First-principles data

## LaMn2Si2(1 0 1) surface (I4/mmm), 3.7 Å thick
GGA-PBEsol results
density of states within about 0.2 eV of the Fermi level: 0.849 states/eV per atom
spin polarisation near the Fermi level: 2.90 %
largest spin moment on one atom: 2.826 μB

## TiSi3C4 (R3m), H_i^{0}, 32-atom supercell
PBE0 results
calculated widest gap near the Fermi level: 1.325 eV
calculated gap between filled and empty levels: 0.000 eV
net spin moment of the cell: 1 μB
largest spin moment on one atom: 0.225 μB

## CrNbO4 (chromium niobate) (I-4m2), N_O (next to 1 Cr and 2 Nb), with 25% nitrogen
DFT-LDA results
density of states within about 0.4 eV of the Fermi level: 0.456 states/eV per atom
spin polarisation near the Fermi level: 93.96 %
net spin moment of the cell: 1.987 μB
largest spin moment on one atom: 1.531 μB

## fcc aluminum
GGA-PBE results
volume: 16.5 Å³/atom
experiment: volume 16.60 Å³/atom (diffraction)

## IrAl3(1 1 1) surface (Pm-3m), 13.3 Å thick
r2SCAN meta-GGA results
remark: doubtful: the k-mesh, or the interpolation on it, may be too coarse
density of states within about 0.2 eV of the Fermi level: 0.273 states/eV per atom

## BeSnAs2 (R3m)
HSE06 hybrid DFT results
calculated smallest direct gap: 0.710 eV

## B2 WMo(1 1 0) surface, 17.9 Å thick
GGA-PBE results
calculated band gap: 0.00 eV

## Ti2PdZn(1 1 0) surface (P4/mmm), 6.8 Å thick
GGA-PBEsol results
density of states within about 0.2 eV of the Fermi level: 1.617 states/eV per atom